With v2-sregTM, we obtain for GaZn3Sr (I4mm, #107) (-0.75% biaxial strain in the (110) plane) a DOS near EF (about ±0.2 eV) of 0.445 states/eV per atom.
Calculations on ordered Al0.5Ga0.5 (R-3m, #166) (-1.5% biaxial strain in the (0001) plane, other dimensions held) with MACE-MPA-0 (machine-learned potential) yield a minimum optical phonon frequency ω_min at the Γ point (imaginary modes negative) of 85.56 cm^-1.
Calculations on PtPdZr10 (C2/m, #12) with r2SCAN+SOC yield a volume per atom of 21.3 Å^3/atom.
Calculations on Ga5C3N (P6_3mc, #186) (on the lattice of Al5C3N) with DFT (r2SCAN) yield a mean nearest-neighbour distance of 1.921 Å.
With DFT (r2SCAN), we obtain for AlCo2Sc2 (Immm, #71) a volume per atom of 15.7 Å^3/atom.
With evGW0@r2SCAN, we obtain for SnInAuTe4 (I-4, #82) a calculated band gap Eg of 0.90 eV.
With DFT (r2SCAN), we obtain for VTiN2 (R-3m, #166) a volume per atom of 9.1 Å^3/atom.
With DFT-PBEsol, we obtain for Pt3SrB (P4mm, #99) an elastic stiffness coefficient c33 of 230.9 GPa, an elastic stiffness coefficient c44 of 37.84 GPa, a νH of 0.362, a longitudinal sound velocity vl (polycrystalline) of 4.075 km/s, an aggregate shear-wave velocity VS of 1.896 km/s and a Debye temperature ΘD from the average sound velocity of 251.5 K.
With DFT (r2SCAN), we obtain for TiVCr2N4 (Pmmm) (at 2 GPa) an a-axis length of 2.954 Å, a cell length b of 4.187 Å, a length of lattice vector c of 5.913 Å, a D_calc of 5.875 g cm⁻³, a mean nearest-neighbour distance of 2.085 Å and a minimum distance from N to its nearest neighbors of 2.077 Å.
With DFT (r2SCAN), we obtain for WHfO5 (Pm, #6) (+2% biaxial strain in the (001) plane, other dimensions held) a calculated minimum direct band gap of 1.990 eV.
With r2SCAN+rVV10, we obtain for AlSc2CuO5 (P3m1, #156) a ΔHf of -2.84 eV per atom.
Calculations on W4MgCa3O16 (C2, #5) with mTASK yield a calculated band gap Eg of 4.49 eV.
Calculations on CuAsSe4 (I41md) with hybrid DFT (HSE06) yield a DOS near EF (about ±0.4 eV) of 0.469 states/eV per atom.
With DFT (r2SCAN), we obtain for SnCdSSe (P2/m) (-2.4% biaxial strain in the (001) plane) (remark: doubtful: differences from other cells or methods may come from unequal k-meshes, smearings or other settings) a reflectance (589 nm) of 48.05 %, a refractive index n (λ = 589 nm) of 3.956 and an absorption index k at 589 nm of 2.428.
With DFT-PBEsol, we obtain for CaSrNI (P-3m1, #164) (remark: without LO-TO splitting) a top zone-centre optical mode of 437 cm^-1.
Calculations on C20H17N3O3 (P1, #1) with rVV10 yield a volume per atom of 9.5 Å^3/atom. Experimentally, it has a volume of 10.45 Å³/atom (293 K, diffraction).
With SCAN+rVV10, we obtain for UNi2Ge2 (I4/mmm) (+3% biaxial strain in the (100) plane) a magnetization M of 0.00 μB/atom.
With LAK, we obtain for GaAgMgBa (R3m, #160) (+3.6% uniaxial strain along [0001], other dimensions held) a DOS near EF (about ±0.2 eV) of 0.610 states/eV per atom and a Fermi velocity averaged over the Fermi surface of 3.905 10⁵ m/s.
Calculations on Ba2In2O5 (Ima2) (-1% uniaxial strain along [010]) with DFT (r2SCAN) yield a maximum first-shell Ba–neighbour separation r_max of 2.888 Å and a ⟨ε⊥⟩ of 0.317 %.
With DFT (r2SCAN), we obtain for Mg8TiSi3S16 (Pm) a directional harmonic mean hole mass ⟨1/mh*⟩⁻¹ of 0.956 m₀.
With DFT-PBEsol, we obtain for IrCoNb2 (Pmn2_1, #31) (-4.5% biaxial strain in the (010) plane) a DOS near EF (about ±0.2 eV) of 0.726 states/eV per atom, a strain-induced change in total energy of 13.88 meV per atom and a mean in-plane stress σ∥ (positive = tensile) of -2.093 GPa.
Calculations on C2H3AgClN (P2_1/m, #11) (at 0.5 GPa) with r2SCAN+D3(BJ) yield an electron effective mass m* of 1.79 m₀.
With LAK, we obtain for Mg2PdAl (P4/mmm) a calculated band gap Eg of 0.00 eV.
With DFT (r2SCAN), we obtain for InTeS (P2_1/c, #14) an a-axis length of 7.183 Å, a cell length b of 5.327 Å, a length of lattice vector c of 8.814 Å, a D_calc of 5.405 g cm⁻³, a mean nearest-neighbour distance of 2.624 Å and an interaxial angle β in the conventional cell of 90.10 degrees.